First-principles data

According to GGA-PBEsol, aluminium tantalate (No. 1) (same cell size and shape as GaTaO4) has a theoretical band gap of 2.9 eV.
According to DD-r²SCANH, Cd1 Mg1 S1 Se1 (No. 160) (+1.5% axial strain along [0001] at fixed cross-section) has a theoretical band gap of 2.8 eV.
According to HSE, chalcopyrite CdSnAs2 (I-42d) (+0.75% biaxial strain in the (110) plane) has a theoretical band gap of 0.3 eV. When unstrained CdSnAs2 (I-42d) is measured, the band gap is 0.26 eV.
According to revM06, Pb4S3Te (C2/m) (+1.5% uniaxial strain along [100]) has a theoretical band gap of 2.1 eV.
At the GGA-PBEsol level, BaLaS2F (P4/nmm) shows a theoretical band gap of 0.3 eV.
According to LDA, Al1 Mo5 Nb6 (No. 71) has a theoretical band gap of 0.0 eV.
According to GGA-PBEsol, Ag2 Li1 P1 Se4 (No. 82) (same cell size and shape as LiAg2SbSe4) has a theoretical band gap of 0.6 eV.
At the PBEsol+DMFT level, Ag1 Pd1 (No. 11) shows a theoretical band gap of 0.0 eV.
At the AM05 level, Li4Ag3 (I4/mmm) (on the lattice of Mg4Ag3) shows a theoretical band gap of 0.0 eV.
According to PBEsol+DMFT, Fe5 Ni7 (No. 12) has a theoretical band gap of 0.0 eV.
At the DD-RSH-CAM level, Ba2 Ga1 Nb1 O6 (No. 123) (uniaxial strain ∥ [100]: -1.6%) shows a theoretical band gap of 3.1 eV.
According to r²SCAN+SOC, V2Pt2Se5Te3 (P3m1) has a theoretical band gap of 0.0 eV.